DFT results

formula	space group	system	theory	result	experiment
Cs$_{2}$PaSe$_{3}$	C2/m	-	r2SCAN+rVV10	electron effective mass 9.00 m0	-
ZnInRhO4	Imma	-	r²SCAN	average volume per atom 11.8 Å^3/atom	-
C$_{12}$H$_{20}$CuN$_{12}$Na$_{2}$O$_{18}$	P$\bar{1}$	-	r2SCAN+rVV10	number of 2p electrons per nitrogen atom in filled states 3.8; band center ε_2p − E$_{VBM}$ of occupied N states -5.61 eV; number of 1s electrons per hydrogen atom in filled states 0.4; band center ε_1s − E$_{VBM}$ of occupied H states -7.80 eV	-
Au$_{2}$SnTe$_{3}$	P$\bar{3}$m1	-	r2SCAN+rVV10	ε″ (interband, 3 eV) 11; ε″ (interband, 5 eV) 3.4	-
BaLaCo$_{4}$As$_{4}$	P4/mmm	-	r²SCAN	magnetization M 0.00 μ_B/atom	-
RhV$_{2}$S$_{4}$	C2/m	-	r²SCAN	g(E$_{F}$) 0.46 per eV per atom	-
La$_{2}$InSn$_{9}$	P4/mmm	-	r²SCAN	zz component of the La electric-field-gradient tensor in its principal axis system 0.35 ×10²¹ V/m²; EFG asymmetry parameter η at the La site 0.00; abs(C$_{Q}$) for La 1.72 MHz; highest-frequency La NQR line 0.369 MHz; zz component of the In electric-field-gradient tensor in its principal axis system 1.60 ×10²¹ V/m²; EFG asymmetry parameter η at the In site 0.00	-
MnFe$_{3}$As$_{4}$	Pm	-	r²SCAN	number of 4p electrons per arsenic atom in filled states 3.7; As 4p-band center vs. E$_{F}$ (occupied states) -4.21 eV	-
MnV$_{3}$O$_{8}$	C2	-	r2SCAN+U	number of 3d electrons per manganese atom in filled states 5.1; band center ε_3d − E$_{VBM}$ of occupied Mn states -2.97 eV; number of 3d electrons per vanadium atom in filled states 2.9; band center ε_3d − E$_{VBM}$ of occupied V states -5.02 eV; number of 2p electrons per oxygen atom in filled states 4.8; band center ε_2p − E$_{VBM}$ of occupied O states -4.34 eV	-
Fe$_{21}$O$_{23}$	P1	-	r2SCAN+U	shear modulus μ 65.3 GPa; Young's modulus 173 GPa; lateral contraction ratio ν 0.32; volumetric mass density 5.56 g/cm^3; B 161 GPa; Ranganathan–Ostoja-Starzewski anisotropy index 0.06	-
DyOs$_{2}$Si$_{2}$	I4/mmm	189Os Mössbauer parameters	r²SCAN	Os isomer shift relative to a ¹⁸⁹Ir source 0.18 mm/s	-
1T-titanium diselenide	-	-	HSE06	calculated electronic band gap 0.00 eV	band gap = 0.07 eV (1T, normal state (1x1x1), 300 K, earlier equilibrium experiments)
Ca$_{2}$MnPt$_{3}$Ge$_{4}$	P$\bar{4}$m2	-	r²SCAN	elastic modulus c$_{11}$ 145 GPa; elastic modulus c$_{12}$ 62.8 GPa; elastic modulus c$_{13}$ 99.5 GPa; elastic modulus c$_{33}$ 157 GPa; elastic modulus c$_{44}$ 38.7 GPa; elastic modulus c$_{66}$ 23.7 GPa	-
gadolinium diiodide (GdI$_{2}$)	R3m	-	r2SCAN+rVV10	magnitude of the Gd spin magnetic moment with spin-orbit coupling 7.39 μ_B; total spin magnetic moment with spin-orbit coupling 7.98 μB per formula unit	-
Hf$_{6}$NbSn$_{2}$	P$\bar{6}$2m	-	r²SCAN	ρλ product along the least favorable axis 52.1 ×10⁻¹⁶ Ω m²	-
Ce$_{2}$NCl$_{3}$	Ibam	-	r2SCAN+U	number of 5d electrons per cerium atom in filled states 1.3; band center ε_5d − E$_{VBM}$ of occupied Ce states -3.48 eV; number of 4f electrons per cerium atom in filled states 1.2; band center ε_4f − E$_{VBM}$ of occupied Ce states -0.21 eV; number of 2p electrons per nitrogen atom in filled states 3.9; band center ε_2p − E$_{VBM}$ of occupied N states -2.05 eV	-
K$_{3}$ZnBr$_{5}$	I4/mcm	-	r2SCAN+rVV10	density-of-states mass of conduction electrons 0.40 m0; conduction-band effective DOS at 300 K 6.4e+18 cm^-3; ΔE to next CB 1.14 eV; hole mass 2.7 m0; hole DOS mass m$_{dh}$ 2.3 m0; effective density of states for holes at T = 300 K 8.5e+19 cm^-3	-
RbAg2TiF8	P-1	-	r²SCAN	E_above_hull 70 meV/atom; cohesive energy E$_{c}$ 4.08 eV/atom; volumetric mass density 4.23 g/cm^3	-
CdThMo$_{3}$O$_{12}$	P6$_{3}$/m	-	r²SCAN	number of 4d electrons per cadmium atom in filled states 9.9; band center ε_4d − E$_{VBM}$ of occupied Cd states -6.03 eV; number of 6d electrons per thorium atom in filled states 1.3; band center ε_6d − E$_{VBM}$ of occupied Th states -3.21 eV; number of 5f electrons per thorium atom in filled states 0.5; band center ε_5f − E$_{VBM}$ of occupied Th states -2.04 eV	-
YSc2ZnN	P4/mmm	-	r²SCAN	nearest-neighbour Sc–N distance 2.21 Å; nearest-neighbour Y–N distance 2.36 Å; nearest-neighbour Y–Zn distance 3.13 Å	-
Zn$_{5}$In	Cmmm	-	r²SCAN	mean Zn Bader volume 15.5 Å^3; mean In Bader volume 20.2 Å^3	-
Cs$_{4}$Au$_{3}$	I$\bar{4}$3d	-	r²SCAN	ε″ (interband, 0.5 eV) 7.8; ε″ (interband, 0.75 eV) 6.6; ε″ (interband, 1 eV) 8.3; ε″ (interband, 1.25 eV) 4.6; ε″ (interband, 1.5 eV) 2.5; ε″ (interband, 2 eV) 0.44	-
K$_{3}$Pt$_{2}$O$_{4}$	Cmcm	-	r²SCAN	magnetization M 0.11 μ_B/atom	-
Sr$_{2}$Mg$_{2}$Au	C2/c	-	r²SCAN	bulk elastic modulus 29 GPa	-